Compound	Space group	lab value	Theory	Remark	Result
Mn$_{3}$FeGaCrO$_{8}$	R3m, rhombohedral	-	r2SCAN+U	-	largest atomic moment 4.03 μB; magnetisation 0.91 T; size of the spin polarisation at Fermi level 100 %; lead of parallel spins over the best other order -121.8 meV per magnetic atom
Mn$_{15}$CrO$_{24}$	R$\bar{3}$, rhombohedral	-	r2SCAN+U	-	largest atomic moment 3.42 μB; magnetisation 1.74 T; lead of parallel spins over the best other order 6 meV per magnetic atom
Li5Fe3O8	P2/m	-	PBE+U	-	largest atomic moment 3.81 μB; magnetisation 0.00 T; lead of parallel spins over the best other order -35 meV per magnetic atom
NaV4O8	Cm	-	r2SCAN+U	-	largest atomic moment 1.31 μB; magnetisation 0.41 T; lead of parallel spins over the best other order 3 meV per magnetic atom
alpha-TiPt	-	-	r2SCAN	the magnetic order is undecided	largest atomic moment 0.33 μB; magnetisation 0.00 T; size of the spin polarisation at Fermi level 0.0 %; lead of parallel spins over the best other order -3 meV per magnetic atom
NiMn$_{4}$F$_{10}$	P4$_{2}$/mnm, tetragonal	-	r2SCAN+U	-	largest atomic moment 4.26 μB; magnetisation 0.00 T; lead of parallel spins over the best other order -22 meV per magnetic atom
Y$_{4}$Zn$_{2}$Bi$_{3}$	P6$_{3}$/mmc, hexagonal	-	r2SCAN	-	largest atomic moment 0.09 μB; magnetisation 0.04 T; size of the spin polarisation at Fermi level 14 %; lead of parallel spins over the best other order 25 meV per magnetic atom
BaPbLaFeO$_{6}$	P2$_{1}$, monoclinic	-	r2SCAN+U	-	largest atomic moment 3.93 μB; magnetisation 0.00 T; lead of parallel spins over the best other order -60.8 meV per magnetic atom
CdWCl$_{6}$	P$\bar{6}$m2, hexagonal	-	r2SCAN+D4	-	largest atomic moment 1.14 μB; magnetisation 0.00 T; lead of parallel spins over the best other order -13 meV per magnetic atom
Eu$_{2}$Ir$_{5}$P$_{2}$	R$\bar{3}$m, rhombohedral	-	r2SCAN	-	largest atomic moment 6.73 μB; magnetisation 1.02 T; size of the spin polarisation at Fermi level 54 %; lead of parallel spins over the best other order 6 meV per magnetic atom
Cr$_{2}$F$_{5}$	P$\bar{1}$, triclinic	Cr2F5 (C2/c): ordered moment 2.66 μB (for Cr, 2 K, neutron powder diffraction)	PBE	-	largest atomic moment 2.65 μB; magnetisation 0.00 T; lead of parallel spins over the best other order -138 meV per magnetic atom
NiMnS$_{2}$	Pmc2$_{1}$, orthorhombic	-	r2SCAN	-	largest atomic moment 4.03 μB; magnetisation 0.46 T; lead of parallel spins over the best other order 39 meV per magnetic atom